First-principles data

KLi3PbO4 in P-1 by r2SCAN+rVV10 -> average volume per atom 12.1 A^3/atom; vs expt.: volume 12.34 Å³/atom (diffraction)
1T-hafnium diselenide, two-dimensional crystal, 1L by PBE -> E_vac − E_VBM 5.47 eV
ordered Sn0.5Ge0.5(11-20) in R-3m, 6.6 Å film with H-terminated surfaces by PBE -> E_vac − E_VBM 4.72 eV
NiPt3Si4 in Pm by r2SCAN+rVV10 (remark: doubtful: it includes the strain energy of another functional's geometry) -> ΔH_f -0.65 eV/atom
1T-platinum diselenide, two-dimensional crystal, 4 monolayers by PBE+D3(BJ) (remark: doubtful) -> E_vac − E_F 4.69 eV
Li2Mo6P3Cl3 in Pm, neutral Cl(Mo) (site 2 of 6), 28 atoms per supercell, pure elements as reference by PBE+D3(BJ) -> formation energy 1.39 eV
GaAlNAs in R3m, (11-20) surface, 7.1 Å film by PBEsol -> electron affinity χ 4.15 eV
Pt3SSe5, two-dimensional crystal by PBEsol (remark: doubtful) -> E_vac − E_VBM 5.90 eV
ordered CuIn0.5Ga0.5O2 in P-3m1, neutral V(Ga), periodic cell with 32 atoms by HSE06 -> calculated E_gap (HOMO-LUMO) 0.000 eV, total spin moment per cell 3 μB, maximum site-projected spin moment 0.280 μB
AlB2-type niobium diboride, neutral N(i), Nb-rich environment, 24 atoms per supercell by MACE-MPA-0 (machine-learned potential) -> formation energy 3.29 eV
SnGeS2Se2, sheet by HSE06@PBE (remark: doubtful) -> E_vac − E_VBM 6.31 eV
YInTeSe(11-20) in R3m, 6.3 Å thick film by PBEsol -> E_vac − E_VBM 4.39 eV